Simulation summary

When magnesium nitride (Mg3N2) (space group Ia-3) is calculated with DFT-r2SCAN, the volume is 12.2 Å³ per atom.

We ran DFT-r2SCAN on Ti2HgC (titanium mercury carbide) (space group P-3m1) and found that its volume is 15.0 Å³ per atom.

We ran DFT-r2SCAN on LiZnInS3 (lithium zinc indium sulfide) (space group R3m) and found that its volume is 19.2 Å³ per atom.

We ran HSEsol on Ag8In8AsTe7S7I (space group P1) (no spin) and found that its volume is 28.4 Å³ per atom.

We ran r2SCAN+rVV10 on CsGa2RuO6 (cesium gallium ruthenium oxide) (space group Cmcm) and found that its volume is 16.1 Å³ per atom.

When thorium diarsenide (ThAs2) (space group Pnma) is calculated with DFT-r2SCAN, the volume is 24.3 Å³ per atom. Experimentally, ThAs2 (P4/nmm) has a volume of 23.86 Å³/atom (diffraction).

We ran r2SCAN+U on Zr10IrVO24 (zirconium iridium vanadium oxide) (space group P1) and found that its volume is 11.6 Å³ per atom.

We ran DFT-r2SCAN on CoNiGe2 (cobalt nickel germanide) (space group Pmn21) and found that its volume is 13.1 Å³ per atom.

When pentavanadium octasulfide (V5S8) (space group C2/m) is calculated with DFT-PBEsol, the volume is 15.5 Å³ per atom.

When Y3Os3Ga8 intermetallic (space group Pm-3m) is calculated with DFT-r2SCAN, the volume is 18.7 Å³ per atom.

When ordered CuAl5Te0.25S7.75 (space group R3m) is calculated with r2SCAN+rVV10, the volume is 17.7 Å³ per atom.

We ran r2SCAN+rVV10 on AlV2Se4 (space group P21/m) and found that its volume is 21.2 Å³ per atom.

When Sr4SiTeSe (space group I212121) is calculated with r2SCAN+rVV10, the volume is 32.1 Å³ per atom.

When Ba3Sc10Ru8 (space group Cmcm) is calculated with DFT-r2SCAN, the volume is 25.3 Å³ per atom.

We ran DFT-HSE06 on Mg10Ni3O16 (magnesium nickel oxide) (space group Cm) and found that its volume is 9.8 Å³ per atom.

We ran r2SCAN+rVV10 on Sc6PbB10Bi (space group P3m1) and found that its volume is 12.8 Å³ per atom.

When Tl12Ru12O41 (space group P3m1) is calculated with DFT-r2SCAN, the volume is 12.4 Å³ per atom.

We ran r2SCAN+rVV10 on Cs7CaTe5F23 (space group P-1) and found that its volume is 23.2 Å³ per atom.

We ran DFT-r2SCAN on Er5Rh2B8 (erbium rhodium boride) (space group Immm) and found that its volume is 12.9 Å³ per atom.

We ran r2SCAN+rVV10 on AgCd2InS4 (space group Cm) and found that its volume is 24.6 Å³ per atom.

When half-Heusler ScPtSb (space group F-43m) is calculated with HSEsol, the volume is 20.7 Å³ per atom.

When Mg31Zn8RuO40 (space group Cmmm) is calculated with DFT-r2SCAN, the volume is 9.4 Å³ per atom.

We ran DFT-r2SCAN on Sr2TaN3 (strontium tantalum nitride) (space group C2/c) and found that its volume is 17.8 Å³ per atom. Experiment gives it a volume of 17.68 Å³/atom (diffraction).

When Yb5PtSe4 (ytterbium platinum selenide) (space group I4/m) is calculated with r2SCAN+rVV10, the volume is 24.2 Å³ per atom.